Simulation summary

Experimentally, TiHfO4 (Pbcn) at ambient pressure has a density of 7.21 g/cm³.
Q: What does DFT-PBE give for TiHfO₄ (space group P2₁/m, #11) (at 3 GPa)?
A: The cell parameter a is 5.287 angstrom, the unit-cell parameter b is 3.379 angstrom, the c lattice constant is 7.434 angstrom, the mass density is 7.478 g/cm³, the mean NN distance is 1.984 angstrom and the shortest O–neighbor distance in the first coordination shell is 1.953 angstrom.

Q: What does DFT-PBE give for Al2PAs (space group R3m)?
A: The formation energy is -0.55 eV/atom.

Q: What does DFT (LDA) give for Ga₂InN₃ (space group P3m1, #156)?
A: The me* is 0.09 m₀.

Q: What does DFT-PBE give for InAlP2 (space group F-43m)?
A: The average volume per atom is 23.5 A^3/atom.

Q: What does DFT-PBE give for Co₅Fe₃B₄ (space group Amm2, #38) (+1% uniaxial strain along [010])?
A: The longest Fe–neighbour distance in the first coordination sphere is 2.719 angstrom and the average lateral strain is -0.340 %.

Task: estimate the DFT-r2SCAN result for GaIn₂P₂Sb (space group Imm2, #44).
Answer: average volume per atom 26.6 A^3/atom

Task: estimate the MACE-MPA-0 (machine-learned potential) result for SnHfBaSrO₆ (space group P4/mmm, #123).
Answer: lowest zone-center optical phonon frequency (negative if imaginary) 40.38 cm-1

Task: estimate the DFT-PBEsol result for inverse spinel Ga₂MgO₄ (space group Imma, #74) (+2.25% uniaxial strain along [001], other dimensions held) (remark: doubtful: the differences between the cells may be largely numerical noise or rounding).
Answer: hole effective mass mh* harmonically averaged over directions 1.397 m₀

Task: estimate the DFT-PBE result for AlYLa₂O₆ (space group Pm, #6) (remark: doubtful).
Answer: hole effective mass mh* harmonically averaged over directions 2.529 m₀

Q: What does DFT-PBE give for HfMnSi2 (space group Immm)?
A: The cell parameter a is 5.105 angstrom, the unit-cell parameter b is 7.853 angstrom and the c lattice constant is 17.11 angstrom.

Task: estimate the DFT (LDA) result for B₂NSb (space group P6̄m2, #187).
Answer: formation energy 1.53 eV/atom

Task: estimate the DFT-r2SCAN result for CdPbSeTe (space group R3m, #160) (remark: without LO-TO splitting).
Answer: maximum zone-center phonon frequency (no LO-TO splitting) 133 cm-1

Task: estimate the DFT-PBEsol result for MoNbTaSi₆ (space group P222₁, #17) (P2221 order with 0% unlike pairs).
Answer: D(E) averaged from about 0.4 eV below to about 0.4 eV above EF 0.294 states/eV per atom and energy per atom referenced to the P2 atomic arrangement -6.058 meV atom⁻¹

Task: estimate the DFT-r2SCAN result for Sn₃SiO₈ (space group P2/m, #10) (at 10 GPa).
Answer: hole effective mass mh* harmonically averaged over directions 1.555 m₀

Q: What does GFN1-xTB (tight binding) give for GaInPAs (space group R3m, #160) (-2.4% biaxial strain in the (0001) plane)?
A: The lowest zone-center optical phonon frequency (negative if imaginary) is 30.69 cm-1.

Task: estimate the r2SCAN+rVV10 result for ReWS₂Te₂ (space group P6̄m2, #187).
Answer: D(E) averaged from about 0.2 eV below to about 0.2 eV above EF 0.299 states/eV per atom

Task: estimate the r2SCAN+D3(BJ) result for ReNb₃S₄Se₄ (space group P3m1, #156) (-1% biaxial strain in the (0001) plane).
Answer: average volume per atom 19.9 A^3/atom

Q: What does GFN1-xTB (tight binding) give for C₂GeSi (space group C2/m, #12) (at 1.5 GPa)?
A: The D(E) averaged from about 0.2 eV below to about 0.2 eV above EF is 0.200 states/eV per atom.

Q: What does DFT-PBEsol give for Sn6GeSi9 (space group R3m)?
A: The average volume per atom is 26.0 A^3/atom.

Q: What does PBE+D3(BJ) give for Al₃GaAs₃Sb (space group Cm, #8) (+3% shear strain between [001] and [010])?
A: The computed direct band gap is 1.063 eV.

Q: What does DFT-PBE give for AuAgS (space group Cmcm, #63) (remark: doubtful: it relaxed to a cell whose proportions differ from the given one's by over 8%)?
A: The computed band gap is 0.78 eV.

Q: What does DFT-PBEsol give for Ga₅InN₆ (space group P3m1, #156) (+3% biaxial strain in the (0001) plane)?
A: The hole effective mass mh* harmonically averaged over directions is 0.504 m₀, the strain energy Es is 23.56 meV atom⁻¹ and the avg. in-plane stress (+ = tension) is 10.04 GPa.

Q: What does DFT-r2SCAN give for IrWO₄ (space group Pmmm, #47)?
A: The D(E) averaged from about 0.4 eV below to about 0.4 eV above EF is 0.464 states/eV per atom.

When unstrained ZrGeTe (P4/nmm) is measured, the volume is 21.42 Å³/atom (diffraction).
Task: estimate the PET-OMat-S+D3(BJ) (machine-learned potential) result for ZrGeTe (space group P4/nmm, #129) (+2.4% uniaxial strain along [001]).
Answer: average volume per atom 21.3 A^3/atom

Task: estimate the bond-order (force field) result for Cd₂SeTe (space group Pmc2₁, #26).
Answer: average volume per atom 30.6 A^3/atom

Task: estimate the PET-OMat-S (machine-learned potential) result for InBSb₂ (space group P4̄m2, #115) (-1.5% uniaxial strain along [001]).
Answer: strain energy Es 1.590 meV atom⁻¹ and uniaxial stress σ (positive in tension) -1.133 GPa

Task: estimate the DFT-PBE result for Sc₂Sn₂SeTe₄ (space group Cm, #8).
Answer: average volume per atom 31.2 A^3/atom

Task: estimate the optB88-vdW result for SnSi₂CGe₂ (space group P3m1, #156) (-3% uniaxial strain along [0001]) (remark: doubtful).
Answer: D(E) averaged from about 0.4 eV below to about 0.4 eV above EF 0.104 states/eV per atom

Q: What does DFT (LDA) give for C54 TiSi₂ (-1.2% uniaxial strain along [100])?
A: The D(E) averaged from about 0.2 eV below to about 0.2 eV above EF is 0.361 states/eV per atom, the strain energy Es is 2.282 meV atom⁻¹ and the uniaxial stress σ (positive in tension) is -4.066 GPa.

Q: What does PBE+D3(BJ) give for W3NbS4Te4 (space group Pm) (-1.2% biaxial strain in the (010) plane)?
A: The D(E) averaged from about 0.4 eV below to about 0.4 eV above EF is 0.340 states/eV per atom, the strain energy Es is 1.823 meV atom⁻¹ and the avg. in-plane stress (+ = tension) is -1.283 GPa.

Task: estimate the DFT-PBEsol result for Al₅NP₃As (space group Imm2, #44) (remark: doubtful).
Answer: average electronic part of the relative permittivity 8.857 and static refractive index n(0) averaged over directions 2.976

Task: estimate the HSE06@PBE result for LaBiGa2O6 (space group P4/mmm) (at 9 GPa).
Answer: computed band gap 4.15 eV